DFT-PBEsol run on orthorhombic Ta4CuIrAl4 [Amm2, orthorhombic] finished: calculated band gap = 0.00 eV
DFT-HSE06 run on orthorhombic PtSnS [Pca21, orthorhombic] finished: calculated band gap = 1.01 eV
PET-OMat-S (machine-learned potential) run on cubic ScRhNiIn [F-43m, cubic] (remark: without LO-TO splitting) finished: highest zone-center phonon frequency = 227 cm⁻¹
DFT-HSE06 run on orthorhombic lanthanum sesquioxide (La2O3) [Pnma, orthorhombic] finished: calculated band gap = 3.87 eV [lab value: La2O3 (P-3m1): band gap 5.7 eV]
DFT-HSE06 run on SiO2 [P6322], +1.6% uniaxial strain along [0001] finished: calculated smallest direct gap = 7.336 eV, energy relative to the unstrained cell = 2.886 meV/atom, uniaxial stress, positive in tension = 3.666 GPa [lab value: unstrained SiO2 (P42/mnm): optical gap 8.75 eV (single crystal, 290 K, optical absorption threshold)]
rigid-ion Morse (force field) run on trigonal BaMgO2 [P3121, trigonal] finished: volume = 17.4 Å³ per atom
DFT (LDA) run on cubic Ni2In [Fd-3m, cubic] finished: formation energy = -0.06 eV per atom
evGW@r2SCAN run on Na2Pb2S3 [C2/m] finished: calculated band gap = 2.37 eV
PBEsol+D3(BJ) run on hexagonal ordered InGa0.5Al0.5O3 [P-6m2, hexagonal], pressure: 20 GPa finished: volume = 10.3 Å³ per atom
DFT-HSE06 run on rhombohedral Ag3SbSe3 [R3c, rhombohedral] finished: mean electron effective mass = 0.37 electron masses
WC run on CaLaNi [I4mm] (remark: doubtful) finished: mean Fermi velocity = 2.636 10⁵ m/s
DFT (LDA) run on tetragonal KHBr2 [I4/mcm, tetragonal] finished: hole mass (harmonic mean over directions) = 0.866 m_e
DFT-PBEsol run on rhombohedral Na3CrH6 [R-3, rhombohedral] finished: volume = 11.1 Å³ per atom
MACE-MPA-0 (machine-learned potential) run on tetragonal Ru3Pt2Ni [P4/mmm, tetragonal], +1.5% biaxial strain in (100), no Poisson relaxation finished: energy relative to the unstrained cell = 12.30 meV/atom, mean in-plane stress, positive in tension = 8.926 GPa
PET-MAD-S 1.6 (machine-learned potential) run on η-Ti3N2 [R-3m], at 4.5 GPa (remark: without LO-TO splitting) finished: highest zone-center phonon frequency = 562 cm⁻¹
DFT (LDA) run on tetragonal CaGe2Zn2 [I4/mmm, tetragonal] finished: formation energy = -0.37 eV per atom
DFT-PBEsol run on rhombohedral ordered MgSn0.5Si0.5O3 [R3, rhombohedral] finished: volume = 10.0 Å³ per atom
PET-OMAD-S (machine-learned potential) run on hexagonal CsNaTe [P-6m2, hexagonal] finished: formation energy = -0.94 eV per atom
DFT-PBEsol run on trigonal MgLaZn2Ge2 [P-3m1, trigonal] finished: lowest optical phonon at the zone centre (negative if imaginary) = 70.97 cm⁻¹, resistivity from phonons at 300 K (in the basal plane) = 20.56 μΩ cm, resistivity from phonons at 300 K (along c) = 62.37 μΩ cm, electron-phonon coupling constant λ = 0.548, electrons' mean free path at 300 K = 6.194 nm
DFT-r2SCAN run on monoclinic ordered Sn0.4Ge0.6S0.4Te0.6 [Cm, monoclinic], [100] axis strained uniaxially by +1% finished: lowest optical phonon at the zone centre (negative if imaginary) = 35.61 cm⁻¹
SevenNet-0 (machine-learned potential) run on HfPdAgAl [F-43m] finished: volume = 17.2 Å³ per atom
EAM (force field) run on ZrAuCu [P-6m2] finished: volume = 17.7 Å³ per atom
PBEsol+DMFT run on A15 elemental iron, under biaxial strain of -1.2% in the (001) plane finished: largest lasting moment of a d shell in the paramagnet = 1.781 μB, largest instantaneous moment of a d shell = 2.375 μB, mass enhancement of the quasiparticles = 4.285
HISS+SOC run on chalcopyrite zinc germanium diarsenide [I-42d, tetragonal], pressure: 2 GPa finished: calculated band gap = 1.61 eV [lab value: ZnGeAs2 (chalcopyrite, I-42d) at ambient pressure: band gap 1.15 eV (300 K)]